1. Sn$_{3}$Ag (I4/mmm): DFT-PBEsol density 8.063 g/cm³, mean distance to the nearest neighbour 3.188 Å, lattice constant a 4.721 Å, lattice constant c 8.573 Å, mean distance from the Sn site to its 12 nearest neighbours 3.239 Å
2. rock salt strontium monotelluride: PBEsol0 calculated band gap 3.0 eV [measured: smallest direct gap = 3.6 eV (optical spectroscopy)]
3. potassium tetrafluoropalladate(II) (P4/mmm): PET-MAD-S 1.6 (machine-learned potential) shear modulus (Hill average) 13.49 GPa, Young's modulus (Hill average) 34.36 GPa, elastic constant C11 49.99 GPa, elastic constant C12 12.56 GPa, elastic constant C13 15.40 GPa, elastic constant C33 41.56 GPa
4. delafossite copper(I) aluminate (R$\bar{3}$m), biaxially strained by +0.5% in the (0001) plane: rigid-ion Morse (force field) (remark: without LO-TO splitting) highest zone-center phonon frequency 939 cm⁻¹ [measured: unstrained CuAlO2 (delafossite, R-3m): highest zone-centre phonon = 767 cm⁻¹ (powder, Raman spectroscopy)]
5. GaAl$_{2}$N$_{3}$ (Immm): WC hole mass (harmonic mean over directions) 0.700 m_e
6. zinc-blende AlAs (F-43m): DFT-PBEsol bulk modulus 72 GPa [measured: bulk modulus = 74 GPa (zincblende)]
7. WZrN (P4/nmm): DFT-PBEsol volume 14 Å³ per atom
8. wurtzite ZnS (P63mc): GW (G0W0 from PBE) calculated smallest direct gap 3.439 eV [measured: band gap = 3.91 eV (2H, 2 K, gap at Gamma)]
9. WTiN$_{2}$ (P$\bar{6}$m2): DFT-PBEsol density of states within about 0.2 eV of the Fermi level 0.222 states/eV per atom, mean Fermi velocity 2.398 10⁵ m/s, Drude plasma energy (mean over directions) 1.953 eV, Drude plasma energy (in the basal plane) 2.223 eV, Drude plasma energy (along c) 1.248 eV, resistivity times mean free path, ρλ (mean over directions) 34.54 10⁻¹⁶ Ω m²
10. platinous sulfide (P4$_{2}$/mmc), -0.75% [001] uniaxial strain: PBEsol on HSE06 bands with spin–orbit coupling electron mobility at 300 K (mean over directions) 368.8 cm²/(V s), electron mobility at 300 K (along the stress) 597.6 cm²/(V s), electron mobility at 300 K (across the stress, on average) 254.4 cm²/(V s)
11. InGa2PBi2 (I-4m2): DFT-r2SCAN volume 30 Å³ per atom
12. TiHf$_{2}$C$_{3}$ (P$\bar{3}$m1): DFT-PBEsol bulk modulus 255 GPa
13. rock salt potassium iodide, at 1 GPa: PET-OMAD-S (machine-learned potential) (remark: without LO-TO splitting) highest zone-center phonon frequency 112 cm⁻¹ [measured: KI (Fm-3m): highest zone-centre phonon = 101 cm⁻¹ (film, far-infrared transmission)]
14. VB2 (P6/mmm), on the lattice of TaB2: DFT-PBEsol mean distance to the nearest neighbour 1.997 Å, mean distance from the V site to its 12 nearest neighbours 2.425 Å
15. defect chalcopyrite ZnGa2S4 (I-4): DFT-PBEsol (remark: doubtful) mean distance to the nearest neighbour 2.290 Å
16. α-cristobalite silicon(IV) oxide: DFT-PBEsol elastic constant C33 45.21 GPa, elastic constant C44 71.07 GPa, Poisson's ratio (Hill average) -0.229, longitudinal speed of sound in a polycrystal 5.487 km/s, transverse speed of sound in a polycrystal 4.226 km/s, elastic Debye temperature 546.1 K [measured: C33 = 42.4 GPa (single crystal, Brillouin scattering), C44 = 67.2 GPa (Brillouin scattering), Poisson's ratio = -0.16 (α-cristobalite, average over directions), Debye temperature = 475 K (α-cristobalite, calorimetric, low-temperature limit, approximate); SiO2 (amorphous): longitudinal speed of sound = 5.95 km/s (isotropic glass), transverse speed of sound = 3.76 km/s]